AlGa2Ho4Si2 [#12] | r²SCAN | cell volume per atom: 21.3 Å³ per atom
TcMnF6 [#31] | r2SCAN+U | cell volume per atom: 14.3 Å³ per atom
VTi3N4 [#221] | r²SCAN | cell volume per atom: 9.4 Å³ per atom
ZrNiN2 [#63] | r²SCAN | cell volume per atom: 11.7 Å³ per atom
Al3C2N [#186] | r²SCAN | cell volume per atom: 10.7 Å³ per atom
AlV2O4 [Imma] | r2SCAN+U | cell volume per atom: 9.9 Å³ per atom [lab value: AlV2O4 (Fd-3m): volume = 9.82 Å³/atom (diffraction)]
VAl2O4 [#91] | r2SCAN+U | cell volume per atom: 9.6 Å³ per atom
MgSb5 [#164] | r2SCAN+rVV10 | cell volume per atom: 28.0 Å³ per atom
Tl11AuK2Cs6 [#167] | r²SCAN | cell volume per atom: 43.9 Å³ per atom
NaCaSb [P-62m] | r²SCAN | cell volume per atom: 28.9 Å³ per atom
NiTiP [#62] | r²SCAN | cell volume per atom: 12.3 Å³ per atom
AuZn2SbO6 [#14] | r2SCAN+rVV10 | cell volume per atom: 11.7 Å³ per atom
SnTc3 [#59] | r²SCAN | cell volume per atom: 15.6 Å³ per atom
FeLi3N2 [#72] | r²SCAN | cell volume per atom: 9.2 Å³ per atom
Ga2Rh2Na2B [#139] | r²SCAN | cell volume per atom: 18.1 Å³ per atom
B20-type MnGe | r²SCAN | cell volume per atom: 14.3 Å³ per atom
LuO [#164] | r²SCAN | cell volume per atom: 17.3 Å³ per atom
Na2Pa2Ta2O11 [C2/c] | r2SCANh | cell volume per atom: 14.0 Å³ per atom
Ru4C [#166] | r²SCAN | cell volume per atom: 12.0 Å³ per atom
AuBe5-type Cu5Zr | r²SCAN | cell volume per atom: 13.2 Å³ per atom
PbOs2O6 [P-31m] | HSE06 | cell volume per atom: 14.1 Å³ per atom
Rb2NH2Cl [#26] | r2SCAN+rVV10 | cell volume per atom: 19.4 Å³ per atom
Ga2La4SbP [#38] | SCAN | cell volume per atom: 30.6 Å³ per atom
FeMnCu4O6 [#8] | r2SCAN+U | cell volume per atom: 11.3 Å³ per atom
AuMoTaTi [#129] | r²SCAN | cell volume per atom: 16.7 Å³ per atom
PtGe3 [Pm-3m] | r²SCAN | cell volume per atom: 18.3 Å³ per atom
Ga2Sb2S [#187] | rev-vdW-DF2 | cell volume per atom: 30.6 Å³ per atom
Mn6As2Te3 [#67] | r2SCAN+rVV10 | cell volume per atom: 24.4 Å³ per atom
NaMo4O6 [P4/mbm], no spin | r²SCAN | cell volume per atom: 11.8 Å³ per atom
Be2C [#194] | r2SCANh | cell volume per atom: 7.0 Å³ per atom [lab value: Be2C (Fm-3m): volume = 6.77 Å³/atom (diffraction)]
GdInO2 [P-1] | r²SCAN | cell volume per atom: 16.5 Å³ per atom
Be2Cd3O5 [#136] | r²SCAN | cell volume per atom: 11.1 Å³ per atom